DFT results

When PtNa₂C₆N₆ (P-31m, No. 162) (+1.5% biaxial strain in (0001), no Poisson relaxation) is calculated with HSE06, the calculated smallest direct gap is 7.252 eV, the energy relative to the unstrained cell is 0.524 meV/atom and the mean in-plane stress, positive in tension is 0.565 GPa.
We ran r²SCAN+D3(BJ) on Ga₈Te₅Se₃ (Pm, No. 6) (Pm site ordering, fraction of unlike pairs = 47%) and found that its calculated smallest direct gap is 0.777 eV.
When Sn₂Al₂AgLiSe₈ (Imm2, No. 44) (+1.5% uniaxial strain parallel to [001]) is calculated with r²SCAN+rVV10, the calculated smallest direct gap is 0.460 eV.
We ran HSE06+D3 on MgIn2Se4 (R-3m) and found that its calculated smallest direct gap is 1.373 eV.
When Mg₆SSeTe₄ (P3m1, No. 156) (shear strain of +1.12% between the [0001] and [11-20] directions) is calculated with SCAN0, the calculated smallest direct gap is 3.631 eV.
When CdSnO₂ (cadmium tin oxide) (Pmm2, No. 25) (external pressure of 4 GPa) is calculated with HISS, the calculated smallest direct gap is 1.635 eV and the hole mass (harmonic mean over directions) is 0.497 m_e.
We ran PBEsol0 on GaIn₇Te₃Se₅ (P3m1, No. 156) (external pressure of 4.5 GPa) and found that its calculated smallest direct gap is 1.313 eV.
When CuAsS (Pbcn) is calculated with SOGGA11-X, the calculated smallest direct gap is 2.912 eV.
We ran GW (G0W0 from HSE06) on 2H-YCuO2 (P63/mmc) (-1.2% biaxial strain in the (10-10) plane) and found that its calculated smallest direct gap is 4.204 eV.
We ran HISS on GaAlZn₂Ag₂Se₆ (P1, No. 1) (-1.5% uniaxial strain parallel to [010]) and found that its calculated smallest direct gap is 1.782 eV and its hole mass (harmonic mean over directions) is 0.797 m_e.
When calcium disulphide (Pa-3, No. 205) is calculated with HSE06+D3(BJ), the calculated smallest direct gap is 3.901 eV.
We ran r²SCAN on K₂CdGe (potassium cadmium germanide) (Cmcm, No. 63) (external pressure of 3 GPa) (remark: doubtful: the gap is so narrow that the bands may be crossed or inverted) and found that its calculated smallest direct gap is 0.359 eV.
When B₄BiAsSb₂ (Amm2, No. 38) is calculated with r²SCAN, the calculated smallest direct gap is 0.578 eV.
When beta-bismuth orthoniobate (+1% isotropic strain within the (010) plane) is calculated with HSE06, the calculated smallest direct gap is 3.933 eV. In experiments on unstrained BiNbO4 (P-1), the band gap is 3.36 eV (powder, diffuse reflectance).
When HfSnO₄ (hafnium tin oxide) (Pmn2₁, No. 31) (+1% uniaxial strain parallel to [001]) is calculated with HSE06@PBE, the calculated smallest direct gap is 4.103 eV.
We ran r²SCAN-L on HgAg₂SiSSe₃ (Cm, No. 8) and found that its calculated smallest direct gap is 0.593 eV.
We ran HSE06 on NaSc2AsO6 (R3) and found that its calculated smallest direct gap is 5.627 eV.
When Sn2O3H2 (R-3) is calculated with HSE06+D3 (remark: doubtful: two programs disagree under rev-vdW-DF2), the calculated smallest direct gap is 3.902 eV.
We ran HSE06@PBE on Al₈PAs₃Sb₄ (C2, No. 5) (+1.5% uniaxial strain parallel to [010]) and found that its calculated smallest direct gap is 1.943 eV.
When Ga₃Ca₃Si₂SbO₁₄ (P321, No. 150) is calculated with HSE06, the calculated smallest direct gap is 5.626 eV.
When YbLaH₂O₄ (Pm, No. 6) (-2.4% isotropic strain within the (100) plane) is calculated with RS-DDH (remark: 4f levels left out), the calculated smallest direct gap is 6.375 eV and the median energy of the optical transitions is 12.52 eV.
When AlGaBP₃ (Cm, No. 8) (keeping the GaAlBAs₃ lattice) is calculated with evGW@r²SCAN, the calculated smallest direct gap is 2.370 eV.
We ran r²SCAN+SOC on C₄H₇BrINTe₂ (Cc, No. 9) (+2% axial strain along [001] at fixed cross-section) (remark: doubtful: a control may not isolate what it is meant to, or may not be quite as described) and found that its calculated smallest direct gap is 2.186 eV.
We ran TPSSh on RuAg2O2F4 (C2/m) (-3% biaxial strain in the (010) plane, other dimensions held) and found that its calculated smallest direct gap is 1.671 eV.
When Li₂CaMgBr₆ (lithium calcium magnesium bromide) (R3, No. 146) is calculated with HSE06, the calculated smallest direct gap is 5.622 eV and the hole mass (harmonic mean over directions) is 0.959 m_e.
We ran r²SCAN+rVV10 on diantimony trisulfide (R-3c, No. 167) (keeping the Sb₂Se₃ lattice) and found that its calculated smallest direct gap is 1.280 eV. In experiments on unstrained Sb2S3 (Pnma), the smallest direct gap is 1.72 eV (single crystal, direct, optical absorption).
When Al₂ZnGeN₄ (I-42m, No. 121) is calculated with HSE06, the calculated smallest direct gap is 4.277 eV.
When C₁₅Bi₂O₁₅W₃ (P-1, No. 2) (external pressure of 2 GPa) is calculated with HSE06, the calculated smallest direct gap is 2.696 eV.
We ran HSE06 on CaSrNaKI₆ (R3, No. 146) and found that its calculated smallest direct gap is 5.205 eV.
We ran HSE06 on α-phosphorus(V) nitride (C2/c, No. 15) and found that its calculated smallest direct gap is 5.377 eV.
When dimorphite (tetraarsenic trisulfide) (+1% biaxial strain in (001), no Poisson relaxation) is calculated with HSE06+D3, the calculated smallest direct gap is 3.012 eV, the energy relative to the unstrained cell is 0.149 meV/atom and the mean in-plane stress, positive in tension is 0.123 GPa.
We ran HSE06 on wurtzite-stannite HgCu₂GeS₄ (+2.25% biaxial strain in (010), no Poisson relaxation) and found that its calculated smallest direct gap is 1.141 eV and its mean in-plane stress, positive in tension is 3.467 GPa. In the lab, unstrained HgCu2GeS4 (high-temperature orthorhombic, Pmn21) shows a band gap of 1.6 eV.